First-principles data

GLLB-SC gives a two-dimensional structure of hexagonal MoTe₂ (1L) a calculated bandgap energy of 1.6 eV. When MoTe2 (P63/mmc) is measured, the optical gap is 1.1 eV (nanostructure, 1 layer, absorption spectrum).
DFT-LDA gives B replacing Si (B_Si) (site 1 of 5) in ordered Ge₀.₅Si₂.₅N₄ in No. 6 (1-in-10 replacement) (remark: doubtful) a net spin magnetic moment per cell of 0.355 Bohr magnetons and a largest on-site spin moment of 0.101 Bohr magnetons.
DFT (PBE) gives a (001)-oriented film of NiH (approx. thickness 7 Å, Li instead of the outermost Ni) a thickness t measured between outermost atomic centres of 5.574 Å and a distance from a substituted site to the nearest host atom in the film of 1.867 Å.
DFT (PBEsol) predicts that Se in P3121 has a calculated largest energy gap near the Fermi level of 0.358 eV and a calculated occupied-unoccupied gap of 0.358 eV. When it is measured, the band gap is 1.75 eV (300 K).